DFT results

Cu₄PdSb₃Sr₂ (space group #21); r²SCAN; a: 6.238 Å; unit cell dimension b: 6.261 Å; lattice constant c: 10.76 Å
Ag₄Pt₃ (space group #146); r²SCAN; a: 7.523 Å; lattice constant c: 6.966 Å
C₃Mo₄Si (space group #25), silicon-site indium, 1 in 4; r²SCAN; a: 2.961 Å; unit cell dimension b: 6.071 Å; lattice constant c: 5.243 Å; average distance from the impurity site to the 6 nearest atoms: 2.520 Å; relative variation of the volume per atom: 2.157 %
CaO₄Y₂ (space group #63), yttrium-site strontium, 1 in 8; r²SCAN; a: 3.332 Å; unit cell dimension b: 11.14 Å; lattice constant c: 10.84 Å; average distance from the impurity site to the 6 nearest atoms: 2.472 Å; relative variation of the volume per atom: 1.918 %
rock-salt zirconium(III) nitride, zirconium-site iron, 1 in 16; r²SCAN; a: 4.572 Å; average distance from the impurity site to the 6 nearest atoms: 2.295 Å; relative variation of the volume per atom: -0.915 %
AgCdGaTe₃ (space group #8); HSE06; a: 14.93 Å; unit cell dimension b: 4.470 Å; lattice constant c: 6.471 Å; density: 5.739 g/cm3; mean NN distance: 2.683 Å; ∠(a, c) of the conventional cell: 115.7 °
Ga2S3, Zn substituting for Ga (6-fold site) in a sheet, 1 in 16; r²SCAN; a: 3.615 Å; unit cell dimension b: 5.979 Å; out-of-plane distance between the outermost atoms: 6.940 Å; average distance from the impurity site to the 6 nearest atoms: 2.538 Å; change in the in-plane area per atom: -0.165 %
TaSi₂ (tantalum disilicide) (space group #151), tantalum-site chromium, 1 in 9; r²SCAN; a: 4.738 Å; lattice constant c: 6.531 Å; average distance from the impurity site to the 10 nearest atoms: 2.624 Å; relative variation of the volume per atom: -1.883 %
Nb₅Ta₂Ti (space group #139); r²SCAN; a: 4.666 Å; lattice constant c: 13.16 Å
Ca₃SrZn₂ (space group #99), zinc-site aluminum (next to 4 Ca and 4 Sr), 1 in 8; r²SCAN; a: 3.768 Å; lattice constant c: 13.56 Å; average distance from the impurity site to the 8 nearest atoms: 3.263 Å; relative variation of the volume per atom: 0.859 %
TlSe-type GaInTe₂ (space group #140), gallium-site antimony, 1 in 8; r²SCAN; a: 8.538 Å; lattice constant c: 6.912 Å; average distance from the impurity site to the 4 nearest atoms: 2.942 Å; relative variation of the volume per atom: 1.790 %
C₄MoSiTi₂ (space group #156), silicon-site gallium (site 1 of 2), 1 in 6; r²SCAN; a: 3.256 Å; lattice constant c: 21.63 Å; average distance from the impurity site to the 4 nearest atoms: 2.102 Å; relative variation of the volume per atom: 0.760 %
GaInSTe (space group #187), tellurium-site iodine, 1 in 8; r2SCAN+D3(BJ); a: 3.940 Å; lattice constant c: 16.79 Å; average distance from the impurity site to the 3 nearest atoms: 2.955 Å; relative variation of the volume per atom: -0.309 %
HfN₂Sc (space group #194), nitrogen-site carbon, 1 in 16; r²SCAN; a: 3.180 Å; lattice constant c: 10.62 Å; average distance from the impurity site to the 6 nearest atoms: 2.259 Å; relative variation of the volume per atom: 0.599 %
In7GaP8 (space group Cm), Ge substituting for P (site 5 of 8), 1 in 16; r²SCAN; a: 27.29 Å; unit cell dimension b: 4.114 Å; lattice constant c: 7.219 Å; average distance from the impurity site to the 4 nearest atoms: 2.571 Å; relative variation of the volume per atom: 0.729 %
NbS₂Se₂W (space group #12); r2SCAN+D3(BJ); a: 25.83 Å; unit cell dimension b: 3.318 Å; lattice constant c: 5.741 Å; density: 6.865 g/cm3; mean NN distance: 2.456 Å; ∠(a, c) of the conventional cell: 101.2 °
β-tellurium(VI) oxide; r²SCAN; a: 4.944 Å; lattice constant c: 13.08 Å [measured: a = 4.908, c = 13.061 Å (diffraction)]
MgMoO₄ (magnesium molybdate) (space group #15); r2SCAN+D3(BJ); a: 6.274 Å; unit cell dimension b: 12.06 Å; lattice constant c: 4.828 Å
GeO₈Si₂Zn₂ (space group #12); r²SCAN; a: 12.61 Å; unit cell dimension b: 2.944 Å; lattice constant c: 9.471 Å; density: 4.569 g/cm3; mean NN distance: 1.713 Å; ∠(a, c) of the conventional cell: 126.7 °
AsCNbTi (space group #187), arsenic-site phosphorus (next to 6 Ti), 1 in 8; r²SCAN; a: 3.271 Å; lattice constant c: 11.81 Å; average distance from the impurity site to the 6 nearest atoms: 2.556 Å; relative variation of the volume per atom: -0.638 %
Ti2Pt9Ge (space group P4/mmm); r²SCAN; a: 3.920 Å; lattice constant c: 11.82 Å
TaSe2 (space group P-6m2), O substituting for Se (site 3 of 4), 3.12% O; r2SCAN+D3(BJ); a: 3.435 Å; lattice constant c: 25.67 Å; average distance from the impurity site to the 3 nearest atoms: 2.066 Å; relative variation of the volume per atom: -0.791 %
V₅S₈ (pentavanadium octasulfide) (space group #12), vanadium-site ruthenium (site 1 of 3), 1 in 10; PBEsol; a: 11.14 Å; unit cell dimension b: 6.518 Å; lattice constant c: 7.710 Å; average distance from the impurity site to the 6 nearest atoms: 2.356 Å; relative variation of the volume per atom: -0.692 %
RuNi3Si4 (space group R3), Ge substituting for Si (next to 6 Ni, 1 Ru and 6 Si), 1 in 16; r²SCAN; a: 6.363 Å; lattice constant c: 7.947 Å; average distance from the impurity site to the 13 nearest atoms: 2.635 Å; relative variation of the volume per atom: 0.750 %